DFT results

Experiment gives Ag2BiO3 (Pnn2) a = 5.983, b = 6.324, c = 9.576 Å (diffraction, on the paper's own axes). When Ag2BiO3 (space group Pnn2) is calculated with GGA-PBEsol, the a-axis lattice constant is 6.041 Å, the b lattice parameter is 6.246 Å and the lattice parameter c is 9.541 Å.
When the (001) surface of Fe2GeO5 (space group Cmcm) (14.2 Å film) is calculated with r²SCAN (remark: doubtful), the work function is 6.42 eV.
When CdZn$_{2}$S$_{3}$ (space group R3m) is calculated with vdW-DF2, the computed bandgap energy is 1.35 eV.
When EuCl2 (space group Pnma) is calculated with PBEsol+SOC (remark: doubtful), the maximum site-projected spin moment is 6.648 μ_B and the maximum magnitude of the site-projected orbital moment is 0.039 μ_B.
When Hf$_{4}$Zr$_{2}$VSb$_{2}$ (space group Amm2) is calculated with GGA-PBEsol, the average distance from Hf to its 2 nearest neighbors is 2.893 Å.
When a Ge-on-Ga substitution (next to 1 Ga and 3 Se) in InGa$_{3}$Se$_{2}$S$_{2}$ (space group P-3m1) (sublattice concentration 1/18) is calculated with rVV10, the substitution energy E$_{sub}$ is 1.43 eV.
We ran SevenNet-l3i5 (machine-learned potential) on a neutral Ti monovacancy in Sr$_{2}$TiTaO$_{6}$ (space group Fm-3m) (vs. pure elements, 40 atoms/cell) and found that its defect formation enthalpy ΔH$_{f}$ is 4.27 eV.
When Ba$_{2}$Pt$_{6}$BGe (space group R-3m) is calculated with HSE06, the mean density of states in a window of roughly ±0.4 eV centred on E$_{F}$ is 0.223 states/eV per atom.